Simulation summary

| compound | functional | cell volume per atom [Å³/atom] | experimental value |
|---|---|---|---|
| L12 Pt3Sn | GGA-PBEsol | 16.1 | volume 16.00 Å³/atom (diffraction) |